Resistivity at 300 K, by material and method

### η′-Cu6Sn5
| source | value | notes |
|---|---|---|
| GGA-PBEsol | 11 μΩ cm | calculated |
| measured | 17.5 μΩ cm | polycrystal, 295 K, van der Pauw |

### NiAs-type CrTe
| source | value | notes |
|---|---|---|
| GGA-PBEsol | 34 μΩ cm | calculated |
| measured | 500 μΩ cm | B8_1 (NiAs type), 298 K |

### A15 Mo3Al (Pm-3n)
| source | value | notes |
|---|---|---|
| GGA-PBEsol | 19.33 μΩ cm | calculated |
| phonons alone in r2SCAN, at 300 K | 21.4 μΩ cm | calculated |
| r²SCAN | 21.53 μΩ cm | calculated |
| measured | 45.9 μΩ cm | 293 K |

### TlBi2 (P6/mmm)
| source | value | notes |
|---|---|---|
| PBEsol+SOC | 46 μΩ cm | calculated |
| measured | 103.7 μΩ cm | hexagonal AlB2-type, ceramic, 300 K, four-probe resistivity |